With r2SCAN+rVV10, we obtain for GdSc23Te12S24 (Pmm2) a volume of 25 A^3/atom. With DFT-r2SCAN, we obtain for IrPd2Sb2Te (Pnma) a volume of 21 A^3/atom. Calculations on Ac2AsS (R-3m) with DFT-r2SCAN yield a volume of 31 A^3/atom. Calculations on Na2ZnF4 (Fd-3m) with DFT-r2SCAN yield a volume of 13 A^3/atom. With r2SCAN+U+rVV10, we obtain for (H3O)PbFe5(HSO4)6(SO4)6 (P1) a volume of 12 A^3/atom. In the lab, LuPt3 (Pm-3m) shows a volume of 16.33 Å³/atom (diffraction). Calculations on L12 LuPt3 (Pm-3m) with DFT-r2SCAN yield a volume of 17 A^3/atom. With r2SCANh, we obtain for Cu16Si7As2Se23 (P1) a volume of 21 A^3/atom. With DFT-r2SCAN, we obtain for Co3RuPd2 (P4mm) a volume of 13 A^3/atom. Calculations on Ge2AsTe3 (Immm) with r2SCAN+rVV10 yield a volume of 26 A^3/atom. Experimentally, SiSe2 (Ibam) has a volume of 28.28 Å³/atom (diffraction). With HSE06+D3, we obtain for SiSe2 (P21/c) a volume of 25 A^3/atom. Experiment gives Cd(OH)Cl (P63mc) a volume of 14.87 Å³/atom (diffraction). Calculations on Cd(OH)Cl (cadmium chloride hydroxide) (P63mc) with r2SCAN+rVV10 yield a volume of 15 A^3/atom. Calculations on ScZr5N4 (C2/m) with DFT-r2SCAN yield a volume of 14 A^3/atom.